Computed values

ThSi2As4 (Cccm) / r2SCAN / computed band gap 0.0 eV
ThHg2 (P6_3/mmc) / r2SCAN / computed band gap 0.0 eV
RbBr2F (Cmcm) / G0W0 with spin-orbit coupling / computed band gap 4.6 eV
CuAu-ordered CuGaTe2 / HSE06 / computed band gap 0.7 eV [experimental value: CuGaTe2 (chalcopyrite, I-42d): band gap = 1.24 eV]
Tl2Ca2O3 (R-3m) / HSE06 / computed band gap 2.6 eV
DyS2 (P4/nmm) / r2SCAN (remark: 4f levels left out) / computed band gap 0.0 eV
CsLiMoO4 (R3) / DD-r2SCANH with spin-orbit coupling / computed band gap 8.4 eV [experimental value: CsLiMoO4 (F-43m): optical gap = 4.2 eV (single crystal, optical absorption edge)]
CaBe2As2 (P-3m1) / HSE06 / computed band gap 1.3 eV
Rb2HfI6 (I4/m) / HSE06 / computed band gap 3.2 eV
NaCaTaS4 (Pnma) / HSE06 / computed band gap 3.6 eV
LiRhSe2 (P-3m1) / HSE06 / computed band gap 1.3 eV
La2Yb (Immm) / r2SCAN / computed band gap 0.0 eV
AgH3F4 (R-3) / HSE06 / computed band gap 4.5 eV
Sc(CN2)F (C2/m) / HSE06 / computed band gap 4.9 eV
CsBa2SnS4Cl (I4/mcm) / DD-r2SCANH with spin-orbit coupling / computed band gap 4.2 eV [experimental value: CsBa2SnS4Cl (α, monoclinic): band gap = 2.6 eV]
K2CN2 (P21) / HSE06 / computed band gap 4.3 eV
BaCuScSeS2 (Cmcm) / r2SCAN / computed band gap 1.0 eV
CsK2AuO2 (Pnnm) / r2SCAN / computed band gap 2.1 eV
PbAs2O6 (P-31m) / an optimally tuned hybrid with spin-orbit coupling / computed band gap 4.5 eV
Ca2MgTl3 (P-3m1) / r2SCAN / computed band gap 0.0 eV
Li2ZrN2 (P-3m1) / HSE06 / computed band gap 2.8 eV
ZnGeTeO6 (P312) / HSE06 / computed band gap 4.1 eV
ZnNi4O5 (I4/m) / r2SCAN / computed band gap 2.5 eV
α-LiMgN (F-43m) / HSE06 / computed band gap 3.5 eV [experimental value: LiMgN (alloy, Fm-3m): band gap = 3.3 eV]
Ba2HfPoO6 (R-3) / HSE06 / computed band gap 4.0 eV
BaHg2Bi (Fm-3m) / r2SCAN+rVV10 / computed band gap 0.0 eV
LiRaF3 (Pm-3m) / DD-r2SCANH with spin-orbit coupling / computed band gap 11.5 eV
SrTa2S4 (Pmm2) / r2SCAN / computed band gap 0.3 eV
KTa(PO4)2 (R-3) / HSE06 / computed band gap 5.4 eV
ZrOS (P213) / G0W0 with spin-orbit coupling / computed band gap 3.8 eV
Ag3VO4 (Pmn2_1) / r2SCAN / computed band gap 1.1 eV
Hg(OH)F (Pmn21) / DD-r2SCANH with spin-orbit coupling / computed band gap 2.5 eV